Calculated properties

## Na1 P2 S6 Sb1 (P21, #4)
r²SCAN results
total (electronic + ionic) dielectric constant: 14.2

## RbTaB2O6 (Pmn21)
r²SCAN results
total (electronic + ionic) dielectric constant: 11.7

## Na2S (R3m)
r²SCAN+rVV10 results
total (electronic + ionic) dielectric constant: 7.6
observed: Na2S (Fm-3m): static permittivity = 5

## B1 Ca1 H1 O3 (P21, #4)
r²SCAN results
total (electronic + ionic) dielectric constant: 6.7

## K3Nb3O6(BO3)2 (P31m)
r²SCAN results
total (electronic + ionic) dielectric constant: 23.3

## Ba1 Br1 H1 S1 (P63mc, #186)
r²SCAN+rVV10 results
total (electronic + ionic) dielectric constant: 6.7

## SiAsCl (Pmn21)
r²SCAN+rVV10 results
total (electronic + ionic) dielectric constant: 7.2

## Be1 Cu2 Hf1 Te4 (P-42m, #111)
r²SCAN results
total (electronic + ionic) dielectric constant: 8.5

## Cu1 Lu1 Se1 Te1 (P3m1, #156)
r²SCAN results
total (electronic + ionic) dielectric constant: 16.2

## boron arsenate (P2/c, #13)
r²SCAN results
total (electronic + ionic) dielectric constant: 6.5

## As1 Cs10 F27 Zr5 (Cm, #8)
r²SCAN results
total (electronic + ionic) dielectric constant: 9.7

## Cu1 Na2 P1 (Cmcm, #63)
r²SCAN+rVV10 results
total (electronic + ionic) dielectric constant: 14.2

## Sr3As8P6 (P21/c)
r²SCAN+rVV10 results
total (electronic + ionic) dielectric constant: 15.7

## K2 Nb2 O12 Si3 (P213, #198)
r²SCAN results
total (electronic + ionic) dielectric constant: 15.5

## Bi2 O5 Te1 (Cmc21, #36)
r²SCAN+rVV10 results
total (electronic + ionic) dielectric constant: 38.2
observed: Bi2 O5 Te1 (Aem2): static permittivity = 62 (single crystal, along a, 295 K, AC dielectric measurement)

## Ca(ClO2)2 (C2/m)
r²SCAN+rVV10 results
total (electronic + ionic) dielectric constant: 7.3

## hafnium carbodiimide (C2/m, #12)
r²SCAN results
total (electronic + ionic) dielectric constant: 14.5

## Au2 K1 P1 (P4/nmm, #129)
r²SCAN+rVV10 results
total (electronic + ionic) dielectric constant: 15.2

## Mo1 O13 V4 (P1, #1)
r²SCAN results
total (electronic + ionic) dielectric constant: 20.1

## F20 Ga1 Lu3 Zr2 (C2/c, #15)
r²SCAN results
total (electronic + ionic) dielectric constant: 7.5

## B1 Cu1 O2 (Cc, #9)
HSE06 results
total (electronic + ionic) dielectric constant: 4.3

## As11 P3 Sr3 (P1, #1)
r²SCAN+rVV10 results
total (electronic + ionic) dielectric constant: 14.5

## NaBaIrH6 (F-43m)
r²SCAN results
total (electronic + ionic) dielectric constant: 9.3

## B1 Be2 Cl1 O5 (C2, #5)
r²SCAN+rVV10 results
total (electronic + ionic) dielectric constant: 4.2

## Ba1 F1 P1 Zn1 (P4/nmm, #129)
r²SCAN results
total (electronic + ionic) dielectric constant: 15.9

## Ag1 Dy3 Ge1 S7 (P63, #173)
r²SCAN results
total (electronic + ionic) dielectric constant: 15.9

## Ca2Mg2ZrN4 (R-3m)
PBEsol results
total (electronic + ionic) dielectric constant: 71.7

## Bi4 Mg1 Nb2 O12 (Fmm2, #42)
r²SCAN results
total (electronic + ionic) dielectric constant: 33.7

## B1 F2 N3 Sr4 (R-3m, #166)
r²SCAN+rVV10 results
total (electronic + ionic) dielectric constant: 14.4

## Hf1 Li1 Rb1 Se3 (Cmcm, #63)
r²SCAN results
total (electronic + ionic) dielectric constant: 35.6

## K1 N6 Na1 (P4/nbm, #125)
r²SCAN results
total (electronic + ionic) dielectric constant: 6.5

## Mo1 N3 Na3 (Cc, #9)
r²SCAN results
total (electronic + ionic) dielectric constant: 10.5